With rVV10, we obtain for Hf₂S₃Te (P3m1) a computed band gap Eg of 0.00 eV. With DFT-r2SCAN, we obtain for Na₂RbLiSe₂ (P4mm) a ΔEf of -1.17 eV/atom. Calculations on NaYS2 (R-3m) with DFT-PBEsol yield a computed band gap Eg of 2.14 eV. Experiment gives NaYS2 (R-3m) a band gap of 4.01 eV (doped, band edge in photoluminescence excitation). With DFT-HSE06, we obtain for ZnCu₂SiS₂Se₂ (Fmm2) ((001) in-plane biaxial strain of -1%) a lattice parameter a of 7.489 Å, a unit-cell edge length b of 7.620 Å, a lattice constant c of 11.03 Å, a density of 4.672 g/cm3, a mean nearest-neighbor separation of 2.251 Å and a shortest Zn–neighbor distance in the first coordination shell of 2.390 Å. With DFT-PBEsol, we obtain for CuAg₂AsS₄ (I4̄) (remark: doubtful: the gap is so narrow that the bands may be inverted) an effective mass of electrons of 0.05 m₀. With DFT-PBEsol, we obtain for RhAlF₆ (R3̄) a low-frequency dielectric constant of 5.2. With SevenNet-0 (machine-learned potential), we obtain for ZrInSeS (R3m) an atomic volume of 24.8 Å^3/atom. With DFT-HSE06, we obtain for Sc2HfLi (P4/mmm) a computed band gap Eg of 0.00 eV. With rVV10, we obtain for VSeBr (P2₁/m) a maximum local spin moment of 1.876 Bohr magnetons. Calculations on 4H-tin disulfide ((0001) in-plane biaxial strain of +3%) with r2SCAN+D3(BJ) yield a strain energy per atom of 19.25 meV per atom and an average in-plane normal stress (+ tensile, − compressive) of 4.318 GPa. Calculations on thallium cobalt trichloride (TlCoCl₃) (P6₃/mmc) ((101̄0) in-plane biaxial strain of -0.8%) with DFT-PBEsol yield an average DOS within approximately ±0.2 eV of the Fermi level of 0.891 states/eV per atom, a spin polarisation in the vicinity of the Fermi level of -84.99 %, a maximum local spin moment of 2.424 Bohr magnetons, a strain energy per atom of 0.534 meV per atom and an average in-plane normal stress (+ tensile, − compressive) of -0.439 GPa. Calculations on AlCu₂CaS₄ (I4̄2m) with DFT-r2SCAN yield a ΔEf of -1.11 eV/atom. With DFT-r2SCAN, we obtain for monoclinic copper germanium sulfide (uniaxial [001] strain of +0.8%) an atomic volume of 18.3 Å^3/atom. Calculations on Ba2AlSi3 (Imm2) with PET-OMat-S (machine-learned potential) yield a polycrystalline shear modulus in the Voigt-Reuss-Hill approximation of 31.86 GPa, a Hill Young's modulus EH of 77.65 GPa, a Poisson's ratio from the Hill-averaged bulk and shear moduli of 0.219, an aggregate compressional wave velocity VP of 4.684 km/s, a polycrystalline shear wave velocity of 2.811 km/s and an elastic-constant Debye temperature TD of 310.6 K. With TM, we obtain for Mn₇Co (Fm3̄m) (remark: doubtful) a magnetic moment per atom of 0.35 μ_B/atom. With DFT-HSE06, we obtain for ZnAlGa₂Fe₈ (P1̄) an average DOS within approximately ±0.4 eV of the Fermi level of 0.333 states/eV per atom, a spin polarisation in the vicinity of the Fermi level of -28.72 %, a maximum local spin moment of 2.910 Bohr magnetons and a ΔE_mix vs. C2/m Fe₄GaAl and C2/m Fe₄GaZn of 2.953 meV per atom. Calculations on MoTaSi (Ima2) with DFT-PBEsol yield a ΔEf of -0.49 eV/atom. With DFT-r2SCAN, we obtain for Te2SeSO8 (Cm) a lowest optical phonon frequency at Γ (imaginary shown as negative) of -82.71 cm^-1, an orientationally averaged electronic relative permittivity εr,∞ of 4.217 and a n∞ (orientational average) of 2.054. Calculations on Al₃Fe₂Mn (P4/mmm) (at p = 8 GPa) with DFT-r2SCAN yield an atomic volume of 11.6 Å^3/atom. Calculations on BiLi₂NaCl₆ (R3) with PET-OMat-S (machine-learned potential) yield a polycrystalline shear modulus in the Voigt-Reuss-Hill approximation of 8.61 GPa, a Hill Young's modulus EH of 22.23 GPa, a single-crystal elastic constant C11 of 35.10 GPa, a single-crystal elastic constant C12 of 14.16 GPa, a single-crystal elastic constant C13 of 8.60 GPa and a single-crystal elastic constant C33 of 28.45 GPa. Calculations on Ag₂ScY (P4/mmm) with HSEsol yield a computed band gap Eg of 0.00 eV. Calculations on Ga₂NiFe₅ (I4/mmm) ((100) in-plane biaxial strain of -3%) with DFT-HSE06 yield an average DOS within approximately ±0.2 eV of the Fermi level of 0.333 states/eV per atom, a spin polarisation in the vicinity of the Fermi level of -28.77 %, a maximum local spin moment of 3.036 Bohr magnetons, a strain energy per atom of 38.67 meV per atom and an average in-plane normal stress (+ tensile, − compressive) of -8.529 GPa. Calculations on AlScCs₂Te₄ (C2) with r2SCAN+D3(BJ) (remark: doubtful) yield an effective mass of electrons of 1.17 m₀. With DFT-HSE06, we obtain for Ni₄CaO₈ (R3̄m) ((0001) in-plane biaxial strain of +0.5%) a magnetic moment per atom of 0.15 μ_B/atom.